{"formula": "InZn5Ge", "sg": "P4/mmm", "case": "at the lattice parameters of Au5InGe", "xc": "mBEEF", "remark": "doubtful", "DOS near E_F (about ±0.2 eV) [states/eV per atom]": 0.256}
{"formula": "Cd2BeTe3", "sg": "Cc", "xc": "r2SCAN", "average volume per atom [Å³ per atom]": 30.4}
{"formula": "GaLiAg2F6", "sg": "Fm-3m", "xc": "MVS", "calculated bandgap [eV]": 2.91}
{"formula": "NbAgRb2O4", "sg": "I-42m", "case": "at the lattice parameters of Rb2KNbO4", "xc": "sX-LDA", "calculated lowest direct bandgap [eV]": 3.536}
{"formula": "K2PdF6", "sg": "P-3m1", "xc": "HLE16", "average high-frequency dielectric constant": 2.285, "n_avg (long-wavelength limit, mean over directions)": 1.512, "optical anisotropy Δn (n_e − n_o)": -0.058}
{"formula": "NiCdOS", "sg": "P4/nmm", "xc": "r2SCAN", "elastic stiffness constant C33 [GPa]": 50.63, "elastic stiffness constant C44 [GPa]": 9.00, "Poisson's ratio (Voigt–Reuss–Hill average)": 0.335}
{"formula": "NbIrSn", "sg": "F-43m", "case": "+1.6% biaxial strain in the (001) plane", "xc": "r2SCAN", "D_calc [g cm⁻³]": 11.05, "mean distance to the closest neighbouring atom [Å]": 2.702, "smallest first-neighbour distance of niobium [Å]": 2.702, "d_max from Nb to its first coordination shell [Å]": 2.702, "strain perpendicular to the (001) plane [%]": -1.500}
{"formula": "Pd2Ta", "sg": "Cmcm", "case": "+1.6% equibiaxial strain in (001), other strain components zero", "xc": "r2SCAN", "remark": "doubtful", "E(ε) − E(0) [meV/atom]": 12.86, "average in-plane stress (σ_xx + σ_yy)/2 (tensile > 0) [GPa]": 7.746}
{"formula": "Ti4VMo3C4", "sg": "R3m", "xc": "PBEsol", "DOS near E_F (about ±0.4 eV) [states/eV per atom]": 0.824}
{"formula": "BiPtZr6Sb", "sg": "P-6", "xc": "LAK", "average volume per atom [Å³ per atom]": 23.3}
{"formula": "AlAuTi", "sg": "P-6m2", "xc": "r2SCAN", "lowest zone-centre optic mode frequency (negative when imaginary) [cm-1]": 99.06, "phonon-limited basal-plane resistivity at 300 K [μΩ cm]": 50.85, "c-axis electron-phonon resistivity at 300 K [μΩ cm]": 21.62, "dimensionless electron–phonon coupling λ_el-ph": 0.423, "conduction-electron mean free path at 300 K [nm]": 4.242}
{"formula": "ZnSnSeO6", "sg": "P312", "case": "on the lattice of CdSnSeO6", "xc": "r2SCAN", "mean distance to the closest neighbouring atom [Å]": 1.913, "average Zn-site bond length (6 nearest neighbors) [Å]": 2.289}
{"formula": "SnCdNa2Se3S", "sg": "P1", "xc": "LDA", "remark": "doubtful: it includes the strain energy of another functional's geometry", "mixing enthalpy with respect to I-4 Na2CdSnS4 and I-4 Na2CdSnSe4 [meV/atom]": 0.380}
{"formula": "Ag2B2TeS2Se", "sg": "C2", "xc": "LDA", "direction-averaged hole mass m_h (harmonic mean) [mₑ]": 0.432, "Γ-point frequency of the computational cell's topmost phonon branch [cm-1]": 684.8}
{"formula": "RhNaS2", "sg": "R-3m", "xc": "r2SCAN", "average volume per atom [Å³ per atom]": 17.6}
{"formula": "AuAgPd2", "sg": "P2/m", "xc": "HSE06", "DOS near E_F (about ±0.2 eV) [states/eV per atom]": 0.331, "mean Fermi velocity ⟨v_F⟩ [10⁵ m/s]": 7.023}
{"formula": "Ni3Sr2", "sg": "P-3m1", "xc": "PBEsol", "average volume per atom [Å³ per atom]": 24.3}
{"formula": "CrCu2O2", "sg": "P-3m1", "xc": "MACE-MPA-0 (machine-learned potential)", "remark": "not the ground state", "average volume per atom [Å³ per atom]": 11.8}
{"formula": "TlMgGaCl6", "sg": "P312", "xc": "HSE06", "lowest zone-centre optic mode frequency (negative when imaginary) [cm-1]": 36.56}
{"formula": "TaSe4", "sg": "P4/mcc", "xc": "r2SCAN", "polycrystalline shear modulus in the Voigt-Reuss-Hill approximation [GPa]": 39.18, "modulus of elasticity (Hill average) [GPa]": 96.00, "elastic stiffness constant C11 [GPa]": 128.1, "elastic stiffness constant C12 [GPa]": 28.80, "elastic stiffness constant C13 [GPa]": 15.53, "elastic stiffness constant C33 [GPa]": 148.0}
{"formula": "AlSbSiSe", "sg": "P3m1", "xc": "MACE-MPA-0+D3(BJ) (machine-learned potential)", "average volume per atom [Å³ per atom]": 26.8}
{"formula": "MgScNi", "sg": "I4mm", "xc": "r2SCAN", "ΔH_f [eV atom⁻¹]": -0.24}
{"formula": "V2ScLuO8", "sg": "I-4m2", "xc": "PBEsol", "ΔH_f [eV atom⁻¹]": -2.99}
{"formula": "Cu2ThK2S4", "sg": "C2/m", "case": "at 3 gigapascals", "xc": "HSE06", "calculated bandgap [eV]": 1.95, "experiment": "Cu2ThK2S4 (C2/m) at ambient pressure: optical gap 2.17 eV (at an unstated temperature, by optical spectroscopy)"}